Simulation summary

Task: estimate the HSE result for Nb3W3Mo2 in Cmm2 (uniaxially strained by +3% along [100], zero transverse strain).
Answer: calculated electronic band gap 0.00 eV

Task: estimate the SOGGA11-X result for SrCaSCl2 in P2/m.
Answer: calculated electronic band gap 6.59 eV

Task: estimate the GFN1-xTB (tight binding) result for hexagonal-diamond Ge (+3% shear deformation between [0001] and [1-100]).
Answer: calculated electronic band gap 0.00 eV

Task: estimate the r²SCAN result for BaLaFeSbO6 in Cm.
Answer: calculated electronic band gap 0.57 eV

Q: What does GGA-PBEsol give for tetragonal spinel ZnV2O4 ((100) in-plane biaxial strain of +3%)?
A: The calculated electronic band gap is 0.00 eV.

Task: estimate the r²SCAN result for Ba2AgAl2O6 in C2/m.
Answer: calculated electronic band gap 0.00 eV

Q: What does BLYP give for Hf4CrN4 in I4/m (using the Hf4TiN4 cell parameters)?
A: The calculated electronic band gap is 0.00 eV.

Task: estimate the GGA-PBEsol result for SnPtNi6 in P4/mmm.
Answer: calculated electronic band gap 0.00 eV

Q: What does GW (G₀W₀@r2SCAN) give for In2SSe2 in R3m?
A: The calculated electronic band gap is 0.86 eV.

Q: What does LDA give for Ga6NP5 in P3m1 ((0001) in-plane biaxial strain of +1%)?
A: The calculated electronic band gap is 0.00 eV.

Q: What does r²SCAN give for Mg3CdHf4Ni6 in Pm?
A: The calculated electronic band gap is 0.00 eV.

Q: What does HSE give for P4Se3 in R-3m?
A: The calculated electronic band gap is 0.00 eV.

Q: What does PBEsol0 give for ordered In0.5Ga0.5As in P3m1 ((10-10) in-plane biaxial strain of +0.8%)?
A: The calculated electronic band gap is 0.95 eV.
When unstrained In0.5Ga0.5As (alloy, F-43m) is measured, the band gap is 0.75 eV.

Task: estimate the DSH result for Ga2Te5 in I4/m (ε_[100] = +3%, uniaxial).
Answer: calculated electronic band gap 1.76 eV
Experiment gives Ga2Te5 (I4/m) a smallest direct gap of 1.36 eV (film, optical absorption corrected for scattering).

Q: What does BEEF-vdW give for Sc5SbBi4 in Immm?
A: The calculated electronic band gap is 0.00 eV.

Q: What does GGA-PBEsol give for Au2Cu3NiGa2 in Amm2 (using the Au2Cu3NiSn2 cell parameters)?
A: The calculated electronic band gap is 0.00 eV.

Task: estimate the HSE result for Zr6GeBi2 in P-6.
Answer: calculated electronic band gap 0.00 eV

Task: estimate the HSE03 result for HfPdSi in Pnma.
Answer: calculated electronic band gap 0.00 eV

Task: estimate the TPSSh result for CsY2Br7 in Cmmm.
Answer: calculated electronic band gap 3.81 eV

Q: What does optB86b-vdW give for Fe2Pt in P-3m1 (10 GPa)?
A: The calculated electronic band gap is 0.00 eV.

Task: estimate the optB88-vdW result for Sr2TiPtO6 in I4/m.
Answer: calculated electronic band gap 0.98 eV

Task: estimate the BEEF-vdW result for La6As3PSe2 in C2/m.
Answer: calculated electronic band gap 0.00 eV

Task: estimate the GW (G₀W₀@r2SCAN) result for HgI in I4/mmm (-3% biaxial strain in the (001) plane, other dimensions held).
Answer: calculated electronic band gap 2.57 eV
Experiment gives HgI (I4/mmm) a band gap of 2.37 eV (at 300 K, by optical absorption, on a single crystal).

Q: What does HSE give for scheelite LuNbO4 in I41/a (+2.4% biaxial strain in the (001) plane)?
A: The calculated electronic band gap is 5.39 eV.